{"formula": "fcc Ti", "xc": "vdW-DF-cx", "elastic constant C44 [GPa]": 63.56, "Poisson's ratio (Hill average)": 0.354, "longitudinal speed of sound in a polycrystal [km/s]": 5.991, "transverse speed of sound in a polycrystal [km/s]": 2.847, "elastic Debye temperature [K]": 371.9, "observed": "Ti (P63/mmc): Poisson's ratio = 0.34 (>99% purity), transverse speed of sound = 3.1 km/s (isotropic), Debye temperature = 420 K (compiled low-temperature limit); Ti (phase not stated): longitudinal speed of sound = 6070 m/s (polycrystal, 293 K, isotropic, unbounded solid)"}
{"formula": "Cs2SiCl5Br", "sg": "I4mm", "xc": "r²SCAN+D3(BJ)", "remark": "doubtful", "hole mass (harmonic mean over directions) [m_e]": 1.649}
{"formula": "Ru2PtNiN", "sg": "P4/mmm", "case": "P = 10 GPa", "xc": "LDA", "calculated band gap [eV]": 0.00}
{"formula": "Ti4Ga2Sn5Ge", "sg": "Cm", "xc": "r²SCAN", "volume [Å³ per atom]": 19.1}
{"formula": "Cs2CaMn2Te4", "sg": "C2/m", "xc": "r²SCAN", "remark": "not the ground state", "net moment [μB per atom]": 1.11}
{"formula": "AuAl", "sg": "P21/m", "case": "+0.5% [001] uniaxial strain", "xc": "PET-OMAD-S (machine-learned potential)", "remark": "doubtful: it relaxed to a cell whose proportions differ from the given one's by over 8%", "energy relative to the unstrained cell [meV/atom]": 0.063, "uniaxial stress, positive in tension [GPa]": 0.195}
{"formula": "Sc2Pd2Pb", "sg": "P4/mbm", "xc": "LDA", "calculated band gap [eV]": 0.00}
{"formula": "Fe6CoSi", "sg": "P4/mmm", "case": "+1.5% biaxial strain parallel to (110)", "xc": "r²SCAN", "density of states within about 0.2 eV of the Fermi level [states/eV per atom]": 0.621, "spin polarisation near the Fermi level [%]": -44.18, "largest spin moment on one atom [μB]": 2.574}
{"formula": "Sn2Pt3S5Se5", "sg": "P3m1", "case": "P = 8 GPa", "xc": "rev-vdW-DF2", "volume [Å³ per atom]": 18.7}
{"formula": "Li2RaPbSe4", "sg": "I-42m", "xc": "sX-LDA", "calculated band gap [eV]": 1.30}
{"formula": "AgAu2Pb", "sg": "Cmc21", "case": "-2.25% (100) biaxial strain, out-of-plane dimension fixed", "xc": "N12", "remark": "doubtful", "density of states within about 0.2 eV of the Fermi level [states/eV per atom]": 0.350}
{"formula": "Hf3ZrS5Te3", "sg": "P3m1", "xc": "r²SCAN+rVV10", "density of states within about 0.4 eV of the Fermi level [states/eV per atom]": 0.224}
{"formula": "LaLuSi2", "sg": "Amm2", "xc": "MS-B86bl", "density of states within about 0.2 eV of the Fermi level [states/eV per atom]": 0.656, "mean Fermi velocity [10⁵ m/s]": 3.380}
{"formula": "Zr4Rh4Sb3As", "sg": "P-43m", "xc": "SevenNet-l3i5 (machine-learned potential)", "volume [Å³ per atom]": 20.9}
{"formula": "CaIn2Te4", "sg": "I422", "xc": "MS-B86bl", "calculated smallest direct gap [eV]": 1.161}
{"formula": "Mn5Co", "sg": "Cmmm", "xc": "LDA", "remark": "doubtful", "energy of formation [eV per atom]": -0.03}